K2Pb2PSb(11-20) (P3m1, #156) (8.9 Å thick film) was studied in GGA-PBE, where its theoretical lowest direct band-gap energy E_dir equals 0.400 eV.

Within GGA-PBEsol, B2 MoW (Pm-3m) is found to have a volumetric mass density of 14.97 g/cm³, an average distance from each atom to its closest neighbor of 2.722 angstrom, an average distance from Mo to its 8 nearest neighbors of 2.722 angstrom and an average distance from W to its 8 nearest neighbors of 2.722 angstrom.

Within GGA-PBEsol, BeGePAs(11-20) (R3m, #160) (5.6 Å thick film) is found to have a density of electronic states g(E) within roughly 0.2 eV on either side of the Fermi level of 0.268 states/eV per atom.

Within PET-OMat-S (machine-learned potential), Ti3CN2 (Immm) is found to have a lowest q = 0 optical phonon frequency ν_opt (minus sign if imaginary) of 236.4 cm⁻¹.

Within r2SCAN+SOC, HfNb2Mo3N6 (P-62m, #189) is found to have a density of electronic states g(E) within roughly 0.4 eV on either side of the Fermi level of 0.338 states/eV per atom.

Within GGA-PBE, the (110) surface of MnAu2Al (Fm-3m) (8.9 Å film) is found to have a net magnetic moment μ of 1.02 μB per atom.

Within rev-vdW-DF2, a neutral tin-site vacancy (VSn) in t-BaSnF4 (relative to the pure elements, supercell of 24 atoms) is found to have a formation energy of 2.38 eV.

Within GGA-PBEsol, Pd3PtSe8 (R-3, #148) is found to have a theoretical electronic band gap of 0.00 eV.

HfZr2CN2 (P3m1) was studied in r²SCAN, where its lattice parameter a equals 3.258 angstrom and its lattice parameter c equals 7.974 angstrom.

Within r²SCAN, VSn2(010) (Fddd, #70) (9.5 Å thick film) is found to have a surface energy σ of 1.06 J/m².

AgGaBr4 (C2/m, #12) was studied in DFT-LDA, where its hole eff. mass (directional harmonic avg.) equals 1.020 m_0.

A neutral yttrium-on-indium antisite defect (YIn) in YSc2InN4 (I-4m2, #119) (cell size N_atoms = 32) was studied in HSE, where its theoretical largest spacing between adjacent energy levels near the Fermi level equals 1.647 eV and its theoretical energy gap between occupied and unoccupied states equals 1.647 eV.

Na2CoGaO4(010) (C2/m, #12) (4.4 Å thick film) was studied in GGA-PBEsol, where its average distance from each atom to its closest neighbor equals 1.965 angstrom, its film thickness measured between the outermost atomic centers equals 3.422 angstrom and its shortest interatomic distance d_min equals 1.784 angstrom.

Within SevenNet-0 (machine-learned potential), BiSb3Se2Te4 (Pm, #6) is found to have a ΔH_f of -0.22 eV per atom.

Mg6As3Bi (R-3m, #166) was studied in GGA-PBEsol, where its lattice parameter a equals 9.154 angstrom, its lattice parameter c equals 10.28 angstrom, its volumetric mass density equals 3.872 g/cm³, its average distance from each atom to its closest neighbor equals 2.678 angstrom and its average distance from Bi to its 6 nearest neighbors equals 2.919 angstrom.

Measurements on bulk AlH3 (R-3c) find an optical gap of 3.72 eV (powder, UV-vis diffuse reflectance absorption edge). AlH3(010) (Pnnm, #58) (11.0 Å thick film) was studied in HSE06+D3(BJ), where its theoretical electronic band gap equals 3.98 eV.